compound	symmetry	case	method	remark	result	experiment
Fe5CoPtNi5	#8	-	r2SCAN	-	magnetization M 1.67 μB/atom	-
Pd5Zn2Al(1 0 0) surface	#139	slab thickness = 4.0 Å	HSE06	doubtful	work function φ 4.50 eV	-
Ta4NbC4(0 0 1) surface	#87	slab thickness = 8.9 Å	HSE06	-	calculated band gap 0.00 eV	-
FeCoSn4	#97	neutral vacancy on the Sn sublattice, 24-atom cell, μi = μi(pure element)	PBEsol	-	ΔEf 1.59 eV	-
Mg2CdO3	#10	-	SevenNet-l3i5+D3(BJ) (machine-learned potential)	-	Voigt–Reuss–Hill shear modulus 74.99 GPa; modulus of elasticity (Hill average) 193.8 GPa; VRH Poisson's ratio 0.292; polycrystalline longitudinal elastic wave velocity vl 6.917 km s⁻¹; polycrystalline shear wave velocity 3.750 km s⁻¹; θD from elastic constants 562.8 K	-
Ti3PdAl2	-	(100)-cut slab, thickness ≈ 10 Å, indexed as {110} in the underlying tetragonal cell	PBEsol+DMFT	-	maximum PM-phase persistent d-shell moment 0.606 μB; maximum equal-time d-shell moment 1.757 μB; m*/m_band 1.446	-
BaSrHfZrO6	#216	-	LDA	doubtful: it includes the strain energy of another functional's geometry	mixing enthalpy with respect to Fm-3m Ba2HfZrO6 and Fm-3m Sr2HfZrO6 3.030 meV/atom	-
Cd2Zn3S2Te3	Cm	Ga substituting for Cd (next to 4 Te), 1 in 6	LDA	doubtful: it includes the strain energy of another functional's geometry	energy of substitution 0.52 eV	-
wurtzite zinc sulfide	-	substitutional Bi on the Zn site, 1 in every 18 substituted	r²SCAN+rVV10	-	net magnetic moment of the simulation cell (spin only) 1 μB; maximum local spin moment 0.267 μB	-
ZrTiCu(1 0 0) surface	#129	slab thickness = 7.6 Å	PBEsol	-	work function φ 3.65 eV	-
Zr2Si2TeSe	#99	-	r2SCAN	-	density of states N(E) averaged over approximately EF ± 0.4 eV 0.173 states/eV per atom	-
NbOBrI2	C2/m	neutral Nb-on-I antisite (1-fold site), 30-atom cell	r2SCAN	-	calculated largest Eg near the Fermi energy 0.449 eV; calculated highest occupied to lowest unoccupied eigenvalue gap 0.434 eV	-
AgCu3Ni2Sn2	#166	-	PBEsol	-	formation enthalpy -0.05 eV/atom	-
CuAlCl4	I-4	Zn substituting for Cu, 12.5% Zn	DD-r²SCANH	doubtful	calculated largest Eg near the Fermi energy 3.430 eV	undoped CuAlCl4 (P-42c): optical gap = 4.3 eV (powder, diffuse reflectance edge)
La2GeI2	R-3m	sheet, 3 layers	HISS	-	calculated band gap 0.85 eV	-
CoNi2Sn4	#166	substitutional Mn on the Ni site, 1 in every 8 substituted	SOGGA	doubtful	net magnetic moment of the simulation cell (spin only) 2.514 μB	-